Simulation summary

r2SCAN+rVV10+SOC predicts that ordered YSb0.2P0.8 [No. 71] (applied [010]–[001] shear of +2.25%) has a density of states within about 0.2 eV of the Fermi energy of 0.100 states/eV per atom.
vdW-DF-C09 predicts that NaLaSn2O6 [R3] has a harmonic mean of the directional hole effective masses of 1.775 mₑ.
PET-OMat-S (machine-learned potential) gives FeLiF6 [No. 148] (applied [0001]–[11-20] shear of +5.4%) (remark: without LO-TO splitting) an ω_max(Γ) of 615 1/cm.
optB88-vdW gives CoMoTa2 [No. 123] a density of states within about 0.2 eV of the Fermi energy of 0.803 states/eV per atom and a mean Fermi velocity ⟨vF⟩ of 3.324 10⁵ m/s.
MACE-MPA-0 (machine-learned potential) predicts that MoHf3C4 [No. 65] has an atomic volume of 11.9 Å³/atom.
PET-OMAD-S (machine-learned potential) predicts that TaZr5Si4 [No. 83] has an E_form of -0.93 eV/atom.
DFT-PBEsol gives Ni8CrV [No. 83] a c44 of 159.4 GPa, a ν (Hill average) of 0.306, a longitudinal sound speed in the polycrystalline material of 6.591 km s⁻¹, a S-wave velocity of the polycrystalline material of 3.484 km s⁻¹ and a Debye temperature ΘD from the average sound velocity of 528.7 K.
PET-OMat-S+D3(BJ) (machine-learned potential) predicts that SbS2 [No. 12] has a softest optical mode frequency at q = 0 (negative if unstable) of 52.85 1/cm.
MACE-MPA-0 (machine-learned potential) predicts that GaAlMg3S6 [No. 160] has a compression modulus of 57 GPa.
r2SCAN+rVV10 predicts that ZrTaAs2 [P-6m2] has an E_form of -0.82 eV/atom.
HSE12s predicts that GaAlTe3 [No. 9] ((100) biaxial strain, ε = -1%) (remark: without LO-TO splitting) has an ω_max(Γ) of 349 1/cm.
MGGAC gives InTi5 [No. 189] (biaxially strained by +1% in the (0001) plane, cell otherwise fixed) a density of states within about 0.2 eV of the Fermi energy of 0.734 states/eV per atom.
DFT-HSE06 predicts that PtRhGe [No. 216] (remark: without LO-TO splitting) has an ω_max(Γ) of 246 1/cm.
HISS predicts that Ag2Pt5Pd [No. 71] (-1.6% strain applied along the [001] axis) has a calculated Eg of 0.00 eV.
DFT-PBEsol gives Zn3BeS4 [No. 160] an atomic volume of 18.0 Å³/atom.
DFT-r2SCAN gives Li2YScSe4 [P2/m] (remark: doubtful) an electron band mass of 0.56 mₑ.
DFT-HSE06 predicts that Sc5C3N [No. 186] has a calculated Eg (direct) of 0.621 eV.
PET-OMAD-S (machine-learned potential) predicts that Sr3Se2Te [P-3m1] has an atomic volume of 31.7 Å³/atom.
PET-MAD-S 1.6+D3(BJ) (machine-learned potential) gives GaInO3 [No. 155] an atomic volume of 11.1 Å³/atom. Measurements on GaInO3 (P63/mmc) find a volume of 11.42 Å³/atom (diffraction).
DFT-r2SCAN gives ZnSr3 [No. 123] a density of states within about 0.2 eV of the Fermi energy of 0.938 states/eV per atom, a mean Fermi velocity ⟨vF⟩ of 3.554 10⁵ m/s, a ħω_p (directional average) of 3.360 eV, a basal-plane Drude plasma energy ħω_p of 3.189 eV, an ωp ∥ c of 3.677 eV and a direction-averaged resistivity scaling figure of merit (ρ0λ) of 22.83 10⁻¹⁶ Ω m².
DFT-r2SCAN predicts that Hg2Mg2Te3Se [No. 8] has an electron band mass of 0.11 mₑ.
PET-OMat-S (machine-learned potential) predicts that InB4N5 [Imm2] has a compression modulus of 290 GPa.
WC predicts that V5Al [Cmmm] (at 20 GPa) has a density of states within about 0.2 eV of the Fermi energy of 0.960 states/eV per atom.
MACE-MPA-0 (machine-learned potential) gives Zn3CdSe3Te [No. 8] (uniaxial ε_[001] = +3%, ε⊥ = 0) a strain energy of 5.267 meV atom⁻¹ and a uniaxial stress (+ tensile, − compressive) of 2.082 GPa.